First-principles data

Fe8WMo2Ti (#156) | r2SCAN | DOS within ~0.4 eV of EF 1.327 states/eV per atom
A15 GaMo3, Ge on the Ga site (GeGa), 1 in 8 | PBEsol | substitution energy -0.11 eV
AlPO4 (#82), (100) surface plane, 7.6 Å film | PBEsol | IP 8.43 eV
B4 MgO, neutral Cu in an interstitial position (Cu_i), 48-atom cell | r2SCAN | largest displacement of a host atom 1.039 Å
α-quartz GeO2 (#154), (0001) surface plane, 9.5 Å film | HSE06@PBE | electron affinity (EA) 4.40 eV
SnAuLi (#194) | AM05 | DOS within ~0.4 eV of EF 0.278 states/eV per atom
NbTaNa2O6 (#148), neutral Na on the Ta site (NaTa), 40-atom cell, from the pure elements | LDA (remark: doubtful: it includes the strain energy of another functional's geometry) | energy of formation 14.27 eV
FeB-type HfSi (#62) | PBE | lattice parameter a 6.900 Å | lattice parameter b 3.794 Å | lattice parameter c 5.247 Å | ρ_calc 9.990 g/cm^3 | average nearest-neighbour interatomic distance 2.592 Å | shortest interatomic contact 2.474 Å; vs experiment: a = 6.889, b = 3.772, c = 5.223 Å (diffraction, on the paper's own axes), density 10.27 g/cm³ (FeB type)
Mg4SSeTe2 (#25) | LAK (remark: doubtful) | reciprocal of the direction-averaged inverse hole effective mass 0.733 m0
baddeleyite-type TiO2 (#14), (100) surface plane, 4.7 Å film | PBE | IP 7.67 eV; vs experiment: TiO2 (anatase, I41/amd): ionisation energy 7.3 eV (valence band maximum relative to vacuum)
In2Te3 (R-3m), sheet, 3 layers | PBE+D3(BJ) | average nearest-neighbour interatomic distance 2.932 Å | thickness t measured between outermost atomic centres 25.71 Å | mean layer spacing 9.410 Å
Be2CaCS (#156) | PET-OMat-S (machine-learned potential) | wavenumber of the lowest-lying optical phonon at the Brillouin zone centre (negative if imaginary) 180.4 1/cm
SrBa3Li2Na2H12 (#115), Hg on the Li site (HgLi), 1 in 4 | PBE+D3(BJ) (remark: doubtful) | total spin magnetic moment of the cell 0.267 Bohr magnetons | largest atomic spin magnetic moment 0.006 Bohr magnetons
Co8MoTi3 (#115) | SevenNet-l3i5 (machine-learned potential) | volume per atom 12.2 Å3/atom
Mg3Cd3SeS5 (P31m) | PBE | E_f -1.01 eV/atom
InSc2N3 (#12), neutral N-site vacancy (VN) (next to 2 In and 4 Sc), 36-atom cell, from the pure elements | PET-OMat-S (machine-learned potential) | energy of formation 2.43 eV
chalcopyrite-type SnZnP2, (110) surface plane, 7.9 Å film | HSE06@PBE | electron affinity (EA) 4.28 eV; vs experiment: SnZnP2 (chalcopyrite, I-42d): electron affinity 4.25 eV
In2Al3As5 (Cm), neutral As vacancy (next to 4 Al), 30-atom cell | PBEsol+D3(BJ) (remark: doubtful: the moment doesn't fit the electron count, so bands are partly filled on this k-mesh) | total spin magnetic moment of the cell 0.533 Bohr magnetons | largest atomic spin magnetic moment 0.185 Bohr magnetons
VTaO5 (#11), (010) surface plane, 9.4 Å film | PET-OMAD-S (machine-learned potential) | surface formation energy 0.71 J/m2
NbWTe4 (P-6m2), neutral Nb interstitial, 24-atom cell, from the pure elements | MACE-MPA-0 (machine-learned potential) (remark: doubtful: it includes the strain energy of another functional's geometry) | energy of formation 1.45 eV
Pd4LaSrAs4 (#12), (010) surface plane, 4.3 Å film | PBEsol | surface formation energy 0.95 J/m2
In2PSb (R3m), (11-20) surface, 8.9 Å film | PBEsol | IP 4.88 eV
GeSi2C2Sn (#8), (010) surface plane, 5.2 Å film | r2SCAN | DOS within ~0.2 eV of EF 0.347 states/eV per atom
Zn2Mg5O7 (#12) | MACE-MPA-0 (machine-learned potential) | compression modulus 157 GPa